First-principles data

Crystal	Symmetry	Case	Method	Remark	Result	lab value
IrCuGa2	P4/mmm, #123	-	optB88-vdW	doubtful: it relaxed to a cell whose proportions differ from the given one's by over 8%	near-Fermi-level density of states (DOS, window half-width ≈ 0.2 eV) 0.493 states/eV per atom; average v_F 3.665 10⁵ m/s	-
Mo (molybdenum)	-	-0.8% biaxial strain in the (001) plane	PW91	-	near-Fermi-level density of states (DOS, window half-width ≈ 0.2 eV) 0.645 states/eV per atom; average v_F 7.797 10⁵ m/s; directionally averaged bare plasma frequency 8.692 eV; ω_p (basal plane) 8.695 eV; Drude plasma energy ħω_p along the c axis 8.687 eV; mean ρ_0 × λ over crystal directions 5.925 10⁻¹⁶ Ω m²	Mo (Im-3m): product of resistivity and mean free path 6.2 10⁻¹⁶ Ω m² (film, 295 K, by Fuchs' model, Fuchs-Sondheimer fit of resistivity against thickness); unstrained Mo (Im-3m): plasma energy 7.46 eV (by Drude fit to optical constants), plasma energy 5.78 eV (from infrared Drude fit, optical)
NiAs-type SnCu	P63/mmc	-	DFT-PBEsol	-	near-Fermi-level density of states (DOS, window half-width ≈ 0.2 eV) 0.313 states/eV per atom; average v_F 11.32 10⁵ m/s; directionally averaged bare plasma frequency 8.242 eV; ω_p (basal plane) 8.555 eV; Drude plasma energy ħω_p along the c axis 7.579 eV; mean ρ_0 × λ over crystal directions 8.924 10⁻¹⁶ Ω m²	-
L12 Ag3Mg	Pm-3m, #221	-	RPBE	doubtful	near-Fermi-level density of states (DOS, window half-width ≈ 0.2 eV) 0.284 states/eV per atom	-